tetragonal AgCuZnSnSe<sub>4</sub> [I-4, #82] by HISS -> calculated band gap by HISS 1.15 eV, calculated excess of the least direct gap over the band gap by HISS 0.00 eV [expt.: AgCuZnSnSe4 (alloy, I-4): band gap 1.12 eV (film)]